Calculated properties

* Ru3NiAl4 (space group No. 65): BLYP density of states within about 0.2 eV of the Fermi energy 0.492 states/eV per atom
* C31H19N3 (space group No. 9), under biaxial strain of -0.5% in the (001) plane: PET-OMAD-S+D3(BJ) (machine-learned potential) E(ε) − E(0) -0.029 meV atom⁻¹, mean in-plane stress (negative in compression) -0.045 GPa
* rutile VO2: PBEsol+DMFT largest persistent d-electron local moment in the paramagnet 0.647 μ_B, largest instantaneous d-shell moment m_inst 1.573 μ_B, quasi-particle mass in units of the bare band mass 2.009
* Co3Ni7 (space group No. 38), +2% [100] uniaxial strain: EAM (force field) V/N 11.7 Å3/atom
* VRh3 (space group Pm-3m), -0.8% biaxial strain in the (001) plane: vdW-DF-C09 V/N 13.2 Å3/atom [lab value: unstrained VRh3 (Pm-3m): volume 13.66 Å³/atom (diffraction)]
* RhCu2Al4 (space group No. 65), under biaxial strain of -1% in the (001) plane: DFT-LDA density of states within about 0.2 eV of the Fermi energy 0.243 states/eV per atom
* YTe (space group No. 194): DFT (PBEsol) ΔH_f -1.41 eV atom⁻¹
* Ti2WPt3 (space group No. 156), at a pressure of 3 GPa: EAM (force field) V/N 15.9 Å3/atom
* Li2PtF6 (space group No. 225): DFT-LDA calculated min. direct gap 2.530 eV
* Fe13Ir3 (space group No. 123): r2SCAN meta-GGA V/N 12.5 Å3/atom
* BaRuAs (space group P4/nmm): optB88-vdW V/N 28.7 Å3/atom
* Nb3WFe2 (space group No. 123): AM05 total magnetic moment per atom 0.26 μ_B/atom
* RbBrF (space group I4/mmm): DFT-LDA electron band mass 0.93 m₀
* Ti2GeAs3 (space group No. 115): SG4 density of states within about 0.2 eV of the Fermi energy 0.342 states/eV per atom
* Ge7Si6C3 (space group No. 160), at a pressure of 12 GPa: r2SCAN meta-GGA volume change -9.685 %
* WPd (space group No. 129): HISS compression modulus 248 GPa